DFT results

crystal & symmetry & theory & volume [Å³ per atom] & experiment \\
\hline
LiPt2AlO6 & R3 & DFT (r2SCAN) & 10 & - \\
Sc2Ti13Re4Os2B18 & Cmmm & DFT (PBEsol) & 10 & - \\
ZnIn$_2$SnN$_4$ & Pmn2$_1$ & DFT (r2SCAN) & 15 & - \\
BiMgCdInO$_6$ & R3 & DFT (r2SCAN) & 13 & - \\
D022 TiAl$_3$ & - & DFT (r2SCAN) & 16 & - \\
TaMoC & Pnma & DFT (r2SCAN) & 13 & - \\
Y$_3$MgNi$_2$Rh$_3$ & I4mm & DFT (r2SCAN) & 18 & - \\
YGa$_2$ & P4$_2$/mmc & DFT (r2SCAN) & 21 & YGa2 (P6/mmm): volume = 21.05 Å³/atom (diffraction) \\
Ca$_2$HfSnO$_6$ & P2$_1$/c & DFT (r2SCAN) & 13 & - \\
NaB13C2 & Imma & rev-vdW-DF2 & 8 & - \\
PbHg3CdZn4Sn3O16 & P1 & DFT (r2SCAN) & 13 & - \\
Mg$_2$NiO$_4$ & Cmmm & DFT (r2SCAN) & 10 & - \\